First-principles data

Calculations on monoclinic La1 Pu1 Se4 Tl2 (P2/m) with HSE06 hybrid DFT yield a computed VBM–CBM gap of 2.02 eV.

Calculations on Sr3ZnN (Pm-3m) with r2SCAN+rVV10 yield a bulk modulus B of 41 GPa.

Calculations on rhombohedral Cr2 Se1 Te2 (R-3m) with r2SCAN+rVV10 yield a B/G ratio of 1.59, a vl of 3.33 km s⁻¹, a transverse sound velocity of 1.95 km s⁻¹, an average acoustic velocity of 2.16 km s⁻¹, a θD of 224 K and a κ_min of 0.49 W/m·K.

With r2SCAN+rVV10, we obtain for GePSe (Pnna) an effective electron mass in the c direction of 0.79 m_e, a me*[010] of 0.90 m_e and an electron mass parallel to the a-axis of 0.97 m_e.

With r2SCAN+U, we obtain for rhombohedral C2 Ca1 Ni1 O6 (R-3) an elastic constant C11 of 221 GPa, an elastic constant C12 of 86.0 GPa, an elastic constant C13 of 72.9 GPa, an elastic constant C33 of 123 GPa, an elastic constant C44 of 44.7 GPa and an elastic constant C14 of 22.5 GPa.

Calculations on Ba2MgCu3Sn4 (P-4m2) with r2SCAN meta-GGA yield a bare plasma frequency ωpl of 4.43 eV, a vF,rms of 6.60 ×10⁵ m/s, a resistivity–mean free path product (ρλ) of 17.2 ×10⁻¹⁶ Ω m², a minimum unscreened plasma frequency of 3.24 eV, a largest principal plasma frequency of 4.92 eV and a resistivity–mean free path product along the best axis of 13.9 ×10⁻¹⁶ Ω m².

Calculations on tetragonal Ca1 Ga2 N2 Sr1 (P4mm) with HSE06 hybrid DFT yield a computed VBM–CBM gap of 0.00 eV.

With r2SCAN meta-GGA, we obtain for the 119Sn Mössbauer effect in tetragonal Ba1 Cu9 Sn4 (I4/mcm) a Sn Mössbauer shift δ (w.r.t. CaSnO3 or SnO2) of 1.65 mm/s, a tin quadrupole splitting Δ of -0.94 mm/s, a tin electric field gradient (Vzz) of 11.0 ×10²¹ V/m² and a Sn-site field-gradient asymmetry parameter of 0.48.

With r2SCAN meta-GGA, we obtain for MnCo3 (P4/mmm) a formation enthalpy of -0.11 eV/atom.

With r2SCAN+rVV10, we obtain for AuBi2Sb2 (C2/m) a DOS(EF) of 0.48 per eV per atom.

Calculations on monoclinic Sr(BrO3)2·H2O (C2/c) with r2SCAN shifted to the HSE06 gap yield a refractive index at 589 nm for light polarized along b of 1.75, a refractive index n at 23° from [100] (λ = 589 nm) of 1.76 and a refractive index at 589 nm at 66° to the c axis of 1.88.

Calculations on triclinic Ag2 Rb2 S3 Se1 Zr1 (P1) with r2SCAN+rVV10 shifted to the HSE06 gap yield an E_onset (direct absorption, α = 1/μm) of 3.33 eV, a computed optical absorption onset relative to Eg of 0.48 eV, an E_onset (direct absorption, α = 10/μm) of 3.71 eV, an α at 589 nm (direct transitions only) of 0.00 per μm and a theoretical maximum power conversion efficiency of a 0.5 μm thick solar cell from direct absorption of 1.7 %.

With r2SCAN+U, we obtain for Mn6OF11 (C2) a G of 32.5 GPa, an elastic modulus of 88.3 GPa, a Poisson's ratio (μ) of 0.36, a theoretical density of 4.01 g/cm^3, a hydrostatic bulk modulus of 102 GPa and a universal elastic anisotropy index of 2.4.

With r2SCAN+U, we obtain for orthorhombic Fe1 O6 Pd3 (Cmmm) a bulk modulus B of 202 GPa.

Calculations on tetragonal H4 Ti1 V1 (P4/mmm) with r2SCAN meta-GGA yield a V–H nearest-neighbor distance of 1.86 Å and a Ti–H nearest-neighbor distance of 1.91 Å.

With r2SCAN+rVV10, we obtain for orthorhombic H1 I3 K1 Rb1 (Cmcm) a formation enthalpy of -1.09 eV/atom.

With r2SCAN meta-GGA, we obtain for tetragonal Al3 Mo1 Pt12 (P4/mmm) a site-projected magnetic moment of Mo of 0.67 Bohr magnetons.

With r2SCAN+U, we obtain for tetragonal Mn1 O6 Pt1 Sr2 (I4/m) a magnetization M of 0.34 Bohr magnetons per atom.

Calculations on tetragonal K4 Np3 O12 Rb1 (I4/mmm) with r2SCAN+U yield a ΔE_hull of 38 meV/atom and a theoretical density of 5.63 g/cm^3.

With r2SCAN meta-GGA, we obtain for Y3NiIn5 (P-62m) a L* value of 75, a redness (a*) of 2, a CIELAB b* (+ yellow, − blue) of -2 and a CIE 1976 a,b chroma of 3.

With r2SCAN+rVV10, we obtain for tetragonal Bi1 Ca2 K2 P1 (P4mm) a computed minimum direct band gap with spin-orbit coupling of 1.17 eV.

With r2SCAN meta-GGA, we obtain for rhombohedral Au1 C2 Hf4 N1 (R-3m) an optical reflectivity R at 450 nm of 43 %, an optical reflectivity R at 550 nm of 42 %, an optical reflectivity R at 633 nm of 42 % and an optical reflectivity R at 650 nm of 45 %.

With HSE06 hybrid DFT, we obtain for MgTi11O20 (Pm) a max. abs. magnetic moment per Ti atom (within atomic spheres) of 0.68 Bohr magnetons.

Calculations on monoclinic Bi1 Cu1 O3 (P21/c) with r2SCAN meta-GGA yield a ΔE_hull of 52 meV/atom, a cohesion energy of 3.87 eV/atom, a theoretical density of 7.82 g/cm^3 and a formation energy per atom including spin-orbit coupling of -0.847 eV/atom.

Calculations on monoclinic Ba4 I2 Pd1 Te1 (P2/m) with r2SCAN+rVV10 yield a Fermi-level DOS including spin-orbit effects of 0.52 per eV per atom.

Calculations on rhombohedral Ca6 Mg7 (R-3m) with r2SCAN meta-GGA yield an optical dielectric constant (real part, 633 nm) of -13 and an ε2 at 633 nm of 4.2.

Experiment gives K2Co3(SO4)3(OH)2·2H2O (Cmc21) a volume of 10.96 Å³/atom (173 K, diffraction). With r2SCAN+U, we obtain for orthorhombic K2Co3(SO4)3(OH)2·2H2O (Cmc21) a volume per atom of 11.0 Å^3/atom.

Calculations on cubic Ca3 Ni4 Zn4 (I-43m) with r2SCAN meta-GGA yield a bulk modulus B of 78 GPa.

With r2SCAN meta-GGA, we obtain for hexagonal La5 Mg1 (P-62m) a mean Bader effective charge QB of La of 0.08 e and a mean Bader effective charge QB of Mg of -0.38 e.

Calculations on tetragonal Au2 Ga1 Nb1 (P4/mmm) with r2SCAN meta-GGA yield a C_abs/V of a small sphere in water (400–700 nm) of 15 μm²/μm³ and a C_abs/V of a small sphere in water (700–1350 nm) of 4.9 μm²/μm³.

With r2SCAN meta-GGA, we obtain for hexagonal Al4 Ge2 Sr3 (P-62m) a resistivity–mean free path product along the worst axis of 32.0 ×10⁻¹⁶ Ω m².

Calculations on rhombohedral O12 Sc6 Ta1 (R-3) with r2SCAN meta-GGA yield a formation enthalpy of -3.57 eV/atom.